compound; space group; case; method; remark; result; expt.
BaPbTi₂O₆; Pmm2, #25; lattice parameters set to BaPbZr₂O₆ values; HSE06; -; calculated E_g^dir 3.213 eV; -
LiSc; P4/nmm, #129; ordered, space group P4/nmm, 17% unlike pairs; PBEsol; -; density of states within about 0.2 eV of the Fermi energy 1.241 states/eV per atom; -
alpha-LiGaO₂; -; uniaxially strained by +2.4% along [112̄0]; r2SCAN; -; V/N 8.9 Å3/atom; unstrained LiGaO2 (Pna21): volume 10.75 Å³/atom (diffraction)
tetragonal SrSnO₃; I4/mcm, #140; +2.25% uniaxial deformation along [001], cell otherwise fixed; rigid-ion Morse (force field); -; "strain energy 5.714 meV per atom; σ_uniaxial (tensile > 0) 5.838 GPa"; -
B20 MnSi; P213; -1.2% uniaxial strain along [110]; PBEsol; -; V/N 11.1 Å3/atom; unstrained MnSi (P213): volume 11.84 Å³/atom (diffraction)
Cd₆S₂Se₃Te; P31m, #157; -; LDA; -; hole effective mass (harmonic mean over directions) 0.192 m_0; -
CoNiCu₂; P3m1, #156; (0001) plane strained biaxially by -2.4%, remaining dimensions unchanged; EAM (force field); -; "strain energy 16.58 meV per atom; average of the two in-plane principal stresses (tension taken as positive) -10.31 GPa"; -
GaB₂N₂P; Cm, #8; -; HSE06@PBE; -; calculated band-gap energy 1.90 eV; -
PdAs₂O₆; P3̄1m, #162; -; PBE; -; lowest zone-centre optic mode frequency (negative when imaginary) 166.4 cm-1; -
Ag₂AuNbO₄; P6̄m2, #187; -; PBE; -; "crystal density 7.846 g/cm^3; nearest-neighbor distance averaged over all atoms 2.099 Å; length of lattice vector a 3.608 Å; unit-cell edge length c 10.70 Å; average distance from the Ag site to its 3 nearest neighbors 2.430 Å"; -
NbAg; Cmmm, #65; -; PBEsol; -; "density of states within about 0.2 eV of the Fermi energy 0.945 states/eV per atom; average v_F 5.333 10⁵ m/s"; -
SnPbSSe; -; atomically thin sheet, biaxially strained in plane by +0.75%; LDA; doubtful; electron affinity 3.16 eV; -
MoWO₆; P4mm, #99; under biaxial strain of +2.25% in the (001) plane; PBEsol; -; "strain energy 18.57 meV per atom; average of the two in-plane principal stresses (tension taken as positive) 9.697 GPa"; -
FeCoPdAu; Pmmm, #47; -; revTPSS; -; "density of states within about 0.2 eV of the Fermi energy 0.761 states/eV per atom; average v_F 3.359 10⁵ m/s; electron spin polarization in an energy window around E_F -61.48 %; largest single-site spin moment (m_max) 3.068 μB"; -
Hf₃Si₃N₈; P6̄, #174; -; PBE; -; calculated band-gap energy 2.25 eV; -
PbSO₃; P2₁/m, #11; uniaxially strained by +2% along [001]; PBEsol; -; "maximum distance from S to its first-shell neighbors 1.545 Å; ⟨ε_⊥⟩ -0.441 %"; -
B1 AlSb; -; -; PBEsol; -; bulk elastic modulus 68 GPa; AlSb (zincblende, F-43m): bulk modulus 58 GPa
TaVC₂; P6̄m2, #187; uniaxially strained by +2% along [0001]; LDA; -; V/N 9.8 Å3/atom; -
WVO₄; I4̄m2, #119; -; WC; -; calculated band-gap energy 0.00 eV; -
Co₃PdFe₃; R3, #146; -; PET-OMat-S (machine-learned potential); -; V/N 12.0 Å3/atom; -
Mn₂P; P6̄2m, #189; spin polarization neglected; revTPSS; -; V/N 10.7 Å3/atom; Mn2P (P-62m): volume 12.26 Å³/atom (diffraction)
berndtite (SnS₂); P3̄m1, #164; under biaxial strain of +1% in the (0001) plane; PBE+D3(BJ); -; "length of lattice vector a 3.705 Å; unit-cell edge length c 5.745 Å; crystal density 4.446 g/cm^3; nearest-neighbor distance averaged over all atoms 2.593 Å; min. S–1NN distance 2.593 Å; maximum distance from S to its first-shell neighbors 2.593 Å"; "unstrained SnS2 (P-3m1): density 4.5 g/cm³ (288 to 298 K); unstrained SnS2 (trigonal, P-3m1): a = 3.64, c = 5.87 Å"
SnSi₅; P3m1, #156; -; WC; -; heat of formation 0.10 eV per atom; -
Na₂CoO₂; C2/c, #15; -; PBE+U; -; magnetization M 0.20 μB per atom; -